First-principles data

TPSSh run on monoclinic OsHBr6 [#12], at 2 GPa finished: net spin moment = 0.00 Bohr magnetons per atom
revTPSS run on hexagonal PtNi5 [#187] finished: net spin moment = 0.61 Bohr magnetons per atom
optB86b-vdW run on rhombohedral ScSbFe2O6 [#146] (remark: not the ground state) finished: net spin moment = 0.80 Bohr magnetons per atom
GGA-PBEsol run on LaMn2Ga2 [I4/mmm] (remark: not the ground state) finished: net spin moment = 0.96 Bohr magnetons per atom
LDA+U run on cubic GdCu2In [#225] finished: net spin moment = 1.79 Bohr magnetons per atom
GGA-PBEsol run on half-Heusler DyPtSb finished: net spin moment = 1.63 Bohr magnetons per atom
SCAN0 run on monoclinic Mn2CdHgS3Se [#6] (remark: not the ground state) finished: net spin moment = 1.25 Bohr magnetons per atom
HSE run on tetragonal K2FeGeTe4 [#121], +0.5% uniaxial strain parallel to [001] finished: net spin moment = 0.50 Bohr magnetons per atom
HSE run on tetragonal Ni3Cu [#139] finished: net spin moment = 0.58 Bohr magnetons per atom
r²SCAN0 run on rhombohedral CsOsF6 [#148], +1.5% uniaxial strain parallel to [1-100] finished: net spin moment = 0.38 Bohr magnetons per atom
PBEsol+SOC run on tetragonal Mn3Ga finished: net spin moment = 0.45 Bohr magnetons per atom; vs experiment: saturation moment per atom 0.26 μB (D022)
DFT-LDA run on HfW2TiO8 [Imm2], on the lattice of HfZr2TiO8 finished: net spin moment = 0.00 Bohr magnetons per atom
HSE12 run on rhombohedral OsTlCl6 [#166] finished: net spin moment = 0.00 Bohr magnetons per atom
GGA-PBEsol run on YMnRuSi2 [I-4m2] (remark: doubtful: it relaxed to a cell whose proportions differ from the given one's by over 8%) finished: net spin moment = 0.52 Bohr magnetons per atom
HLE17 run on cubic MnFe2Ga [#225], at the lattice parameters of MnFe2Si finished: net spin moment = 1.83 Bohr magnetons per atom
AM05 run on monoclinic MnWPt10 [#12] (remark: not the ground state) finished: net spin moment = 0.38 Bohr magnetons per atom
HISS run on hexagonal CrSnO2 [#194], biaxially strained by +0.75% in the (11-20) plane finished: net spin moment = 0.74 Bohr magnetons per atom
DFT-LDA run on orthorhombic Co3Cu2Ge [#65] finished: net spin moment = 0.43 Bohr magnetons per atom
MS-B86bl run on tetragonal FeO [#131], at the lattice parameters of CuO finished: net spin moment = 1.57 Bohr magnetons per atom
SCAN+rVV10 run on ilmenite NiTiO3 [#148], -1.5% uniaxial strain parallel to [0001] (remark: not the ground state) finished: net spin moment = 0.40 Bohr magnetons per atom; vs experiment: unstrained NiTiO3 (R-3): saturation moment per atom 0.446 μB (in a saturating field, 1.5 K, pulsed-field magnetisation)
HSE run on TiVS2Te2 [P-6m2] finished: net spin moment = 0.17 Bohr magnetons per atom
DFT-LDA run on triclinic AgMnInSe3 [#1] finished: net spin moment = 0.00 Bohr magnetons per atom
DFT-LDA run on rhombohedral CdMn2SnO6 [#146] finished: net spin moment = 0.80 Bohr magnetons per atom
PBEsol+SOC run on Fe3CoMn2 [P4/mmm] (remark: doubtful) finished: net spin moment = 0.47 Bohr magnetons per atom
GGA-PBEsol run on D019 Fe3Ga [#194], -0.8% uniaxial strain parallel to [0001] finished: net spin moment = 1.56 Bohr magnetons per atom
SCAN+rVV10 run on hexagonal PrHI2 [#194] finished: net spin moment = 0.50 Bohr magnetons per atom
AM05 run on orthorhombic MnO [#36] finished: net spin moment = 0.00 Bohr magnetons per atom
HSE06+D3(BJ) run on monoclinic OsHCl6 [#12], at 2 GPa finished: net spin moment = 0.00 Bohr magnetons per atom
HSE run on MnIrCoGe [F-43m], at 3 GPa finished: net spin moment = 1.28 Bohr magnetons per atom
HLE16 run on Rb2VMnF6 [Fm-3m] finished: net spin moment = 0.20 Bohr magnetons per atom
r²SCAN run on rutile MoO2 [#136], shear strain of +3.6% between the [110] and [001] directions finished: net spin moment = 0.67 Bohr magnetons per atom
r²SCAN+rVV10 run on rhombohedral LiFe2IO6 [#146], at the lattice parameters of LiNi2IO6 finished: net spin moment = 0.00 Bohr magnetons per atom